DFT results

compound & space group & theory & elastic shear modulus [GPa] & Young modulus [GPa] & observed \\
\hline
Be3CdPo4 & I-42m & r2SCAN+rVV10 & 25 & 64 & - \\
CrAs & P6$_3$/mmc & r2SCAN meta-GGA & 68 & 166 & - \\
Ce$_3$BiGe$_4$O$_{16}$ & C2 & r2SCAN meta-GGA & 61 & 164 & - \\
CaO & P6$_3$/mmc & r2SCAN meta-GGA & 74 & 182 & CaO (Fm-3m): shear modulus 81 GPa, Young's modulus 181 GPa (polycrystal, 273 K) \\
Ca3Al2As4 & Pnnm & r2SCAN+rVV10 & 36 & 88 & - \\
InScSe$_2$ & R$\bar{3}$m & r2SCAN+rVV10 & 28 & 71 & - \\
Cu6Al5IrTe12 & I-4 & r2SCAN+rVV10 & 20 & 55 & - \\
(As4SeS2)(As4S3)2 & P-1 & r2SCAN+rVV10 & 6 & 16 & - \\
ordered PtSb$_{0.5}$As$_{1.5}$ & P2$_1$ & r2SCAN+rVV10 & 90 & 223 & - \\
InAgOF$_2$ & Pnma & r2SCAN+rVV10 & 33 & 90 & - \\
CdHg$_5$Li$_{12}$Si$_6$O$_{24}$ & Pm & r2SCAN meta-GGA & 42 & 108 & - \\
Ta$_4$GeC$_3$ & R$\bar{3}$m & r2SCAN meta-GGA & 145 & 368 & - \\
K3BiTe3 & P213 & r2SCAN+rVV10 & 8 & 19 & - \\
MnFe3Co4 & R-3m & r2SCAN meta-GGA & 125 & 312 & - \\
NiTi3O8 & Cmmm & r2SCAN+U & 113 & 292 & - \\
Cu$_2$Pt$_3$Mg & Cmmm & r2SCAN meta-GGA & 68 & 182 & - \\
Pt$_6$Mn$_5$Sb$_5$ & I$\bar{4}$ & r2SCAN meta-GGA & 32 & 87 & - \\
ThPb$_2$O$_4$ & I4/mmm & r2SCAN+rVV10 & 36 & 88 & - \\
Nb$_5$C$_4$H & I4/m & r2SCAN meta-GGA & 178 & 439 & - \\
CsSi21As3 & P-31m & r2SCAN meta-GGA & 33 & 85 & - \\
CrICl & Pmmn & r2SCAN+rVV10 & 10 & 24 & - \\
Ti$_5$C$_4$N & Cmcm & r2SCAN meta-GGA & 209 & 500 & - \\
Si39C41 & C2 & r2SCAN meta-GGA & 205 & 475 & - \\
ZrTiO4 & P2/c & r2SCAN meta-GGA & 87 & 229 & ZrTiO4 (alloy, Pbcn): Young's modulus 161 GPa (impulse excitation on ceramics of several porosities) \\